Calculated properties

Within PBEsol, MgZn3O4 (space group P3m1, no. 156) (pressure: 9 GPa) is found to have a V/N of 11.2 A^3/atom. Within PBE, hexagonal Pr2O3 (-2% (10-10) biaxial strain) is found to have a V/N of 15.1 A^3/atom. When unstrained Pr2O3 (P321) is measured, the volume is 15.40 Å³/atom (diffraction). ReAg2Cl6 (space group R-3, no. 148) was studied in HSEsol (remark: not the ground state), where its largest local magnetic moment (spin contribution) equals 1.851 Bohr magnetons. Within HSE06@PBE, an isolated sheet of Ga6Se5S is found to have a calculated band-gap energy of 2.85 eV. cubic perovskite SrNbO3 was studied in PBEsol, where its longitudinal wave velocity of the polycrystalline aggregate equals 7.210 km/s, its polycrystalline shear wave velocity equals 3.828 km/s and its elastic-constant Debye temperature T_D equals 542.0 K. Li2Y (space group Fd-3m) was studied in MACE-MPA-0 (machine-learned potential), where its bulk modulus B equals 15 GPa. Within PET-OMat-S+D3(BJ) (machine-learned potential), CuBiSCl2 (space group Cmcm, no. 63) ([100] axis strained uniaxially by -2%) is found to have a V/N of 21.1 A^3/atom. In the lab, unstrained CuBiSCl2 (Cmcm) shows a volume of 21.81 Å³/atom (diffraction). Within PBEsol, RhCuAl (space group Pmmm, no. 47) is found to have a ΔE_f of 0.11 eV/atom. Cu2IrGa (space group Fm-3m, no. 225) (pressure: 20 GPa) was studied in PBEsol, where its mean density of states in a window of roughly ±0.2 eV centred on E_F equals 0.411 states/eV per atom and its avg. Fermi velocity v_F equals 7.254 10⁵ m/s. Within r2SCAN, HfZr2N3 (space group P-3m1, no. 164) ([11-20] axis strained uniaxially by +2.4%) is found to have a ⟨ε_⊥⟩ of -0.651 %. HfSi3C2Ge2 (space group P3m1, no. 156) (pressure: 3 GPa) was studied in PBE, where its ΔV/V_0 equals -2.386 %. RbK2Mn2F7 (space group I4/mmm, no. 139) (under biaxial strain of +1.5% in the (001) plane, other dimensions fixed) was studied in MACE-MPA-0 (machine-learned potential) (remark: not the ground state), where its E_strain equals 2.384 meV per atom and its direction-averaged in-plane stress σ_ip (positive for tension) equals 1.439 GPa.